Computed values

Experimentally, MgSnO3 (phase not stated) has an optical gap of 3.38 eV (film, direct allowed, spray-deposited from 1:1 Mg:Sn solution, annealed at 500 C, Tauc plot). hybrid DFT (HSE06) gives magnesium tin oxide (MgSnO₃) [Cmcm] a computed Eg of 3.76 eV. LMBJ gives B₄P₂AsSb [Pmm2] (under 15 GPa pressure) a computed Eg of 1.06 eV. HSEsol predicts that LuScTa2O8 [C2] has a computed Eg of 5.41 eV. DFT (LDA) predicts that CaSn2S3 [P-3m1] (on the lattice of CaSn2Se3) has a computed Eg of 0.50 eV. hybrid DFT (HSE06) predicts that Co₂GeS₄ [I4̄2m] (remark: doubtful: it relaxed to a cell whose proportions differ from the given one's by over 8%) has a computed Eg of 3.01 eV. M06-HF predicts that scandium aluminum nitride (ScAl₃N₄) [Amm2] (biaxially strained by +1% in the (010) plane) has a computed Eg of 9.67 eV. HSEsol predicts that Ti₂Zn intermetallic [P6̄2m] has a computed Eg of 0.00 eV. In experiments on InGaO3 (β-Ga2O3 type, C2/m), the band gap is 3.3 eV (approximate). DD-r2SCANH gives indium gallium oxide (InGaO₃) [Cmc2₁] a computed Eg of 4.46 eV. HISS gives VTa2NbC4 [Pmmm] a computed Eg of 0.00 eV. Experimentally, ScVO4 (I41/amd) has an optical gap of 3.49 eV (77 K, lowest band of the luminescence excitation spectrum). hybrid DFT (HSE06) predicts that scandium vanadium oxide (ScVO₄) [P2/c] has a computed Eg of 3.32 eV. MN12-SX predicts that AuAg₂Zn intermetallic [P4/mmm] has a computed Eg of 0.00 eV. In experiments on InP (P63mc), the band gap is 1.42 eV (nanostructure, 300 K, photoluminescence). B3PW91 gives wurtzite InP [P6₃mc] (+0.5% [11̄00] uniaxial strain) a computed Eg of 1.61 eV. BEEF-vdW gives calcium zinc silicide (CaZn₂Si) [R3̄m] a computed Eg of 0.00 eV. hybrid DFT (HSE06) gives PdPtSi2 [Pmn21] (on the lattice of CoPtSi2) a computed Eg of 0.00 eV. optPBE-vdW gives WTiSi2 [P21/m] a computed Eg of 0.00 eV. Experimentally, unstrained SrAl2O4 (P21) has a band gap of 6.5 eV. hybrid DFT (HSE06) gives strontium aluminum oxide (SrAl₂O₄) [C2] (+1.5% equibiaxial strain in (010), other strain components zero) a computed Eg of 5.69 eV. M06-HF predicts that Na2BiH [I4mm] has a computed Eg of 5.28 eV. PBEsol+D3 gives Li₄OBr₂ [I4/mmm] a computed Eg of 4.59 eV. DD-r2SCANH+SOC gives scandium aluminum chloride (ScAlCl₆) [C2] (in the YAlCl₆ lattice) a computed Eg of 6.99 eV. hybrid DFT (HSE06) predicts that AlGa₄N₂P₃ [R3m] has a computed Eg of 0.00 eV. DD-RSH-CAM gives Gd₂Si₂O₇ [C2/m] (biaxially strained by +0.75% in the (100) plane) a computed Eg of 8.19 eV. hybrid DFT (HSE06) predicts that PbK₂STe [P2₁/m] has a computed Eg of 1.66 eV. In experiments on AuSn (P63/mmc), the band gap is 0 eV (B8_1, a metal, no gap). optB86b-vdW gives δ-AuSn [P63/mmc] a computed Eg of 0.00 eV. hybrid DFT (HSE06) gives CuMg₃Zn₂ intermetallic [Amm2] a computed Eg of 0.00 eV. hybrid DFT (HSE06) predicts that lanthanum hafnium platinum germanide (LaHfPt₂Ge₂) [P3̄m1] has a computed Eg of 0.00 eV. rVV10 gives Zn₂SiGeSe₆ [R3] (+0.75% [0001] uniaxial strain) a computed Eg of 0.00 eV. hybrid DFT (HSE06) predicts that Cu₂ZrBi₂ intermetallic [P3̄m1] has a computed Eg of 0.00 eV. hybrid DFT (HSE06) predicts that magnesium aluminum indium oxide (Mg₂AlIn₃O₈) [R3̄m] (in the Mg₂AlGa₃O₈ lattice) has a computed Eg of 4.83 eV. r2SCAN+rVV10 predicts that Pt₃Se₄S₂ [C2/m] (remark: doubtful: the gap is so narrow that the bands may be crossed or inverted) has a computed Eg of 0.13 eV. hybrid DFT (HSE06) predicts that WTa₂CB₂ [Amm2] has a computed Eg of 0.00 eV. DFT (LDA) gives Al₂In₃Sb₂As₃ [R3m] (+2% [11̄00] uniaxial strain) a computed Eg of 0.00 eV. DFT (PBEsol) gives Ag₂InAuSn₂ intermetallic [P4̄m2] a computed Eg of 0.00 eV.